Calculated properties

We ran GGA-PBEsol on PtSeTe in P3m1, trigonal and found that its formation energy per atom is -0.4 eV per atom.
As measured, MgGeO3 (Pbca) has an optical gap of 5.68 eV (polycrystal, 295 K, diffuse reflectance). We ran HSE06@PBE on ilmenite-type MgGeO3 in R-3 and found that its calculated band-gap energy is 6.1 eV.
Experiment gives Si0.5Ge0.5 (alloy, amorphous) an optical gap of 1.45 eV (film, hydrogenated a-Si,Ge:H, about 50 at.% Ge, glow discharge, Tauc plot). We ran LDA on a substitutional Sb impurity at the Ge site (site 3 of 8) in SiGe in P3m1, trigonal (4.17% Sb substitution) and found that its calculated maximum bandgap in the neighbourhood of the Fermi energy is 0.274 eV and its calculated energy separation between the highest filled and lowest empty states is 0.000 eV.
Experimentally, the (110) surface of NiAl (Pm-3m) has a work function of 4.81 eV (CsCl structure (B2), (110) face, photoemission low-energy cutoff). When the (110) surface of B2 NiAl in Pm-3m (16.2 Å film) is calculated with GGA-PBEsol, the work function is 4.8 eV.
As measured, bulk KF (rocksalt, Fm-3m) has a band gap of 10.7 eV. When rock salt KF(001) surface (5.4 Å thick layer) is calculated with GGA-PBEsol, the calculated band-gap energy is 5.2 eV.
When Fe substituting for Co in delafossite PdCoO2 in R-3m (1 in 7) is calculated with LDA, the N(E) within ~0.4 eV of EF is 0.507 states/eV per atom, the spin polarization around the Fermi energy is -19.22 %, the total spin magnetic moment of the cell is 0.679 μ_B and the maximum atom-resolved spin moment is 0.965 μ_B.
We ran rVV10 on MoSeTe in Pnma, orthorhombic (remark: doubtful) and found that its me* is 0.59 m_0.
We ran GGA-PBEsol on a substitutional O impurity at the N site (site 2 of 2) in Ti4CN3 in R-3m, rhombohedral (8.33% O substitution) and found that its unit-cell parameter a is 2.993 Å, its lattice constant c is 29.31 Å, its ⟨d⟩ from the doped site to its 6 NNs is 2.180 Å and its per-atom volume change ΔV/V0 is 0.246 %.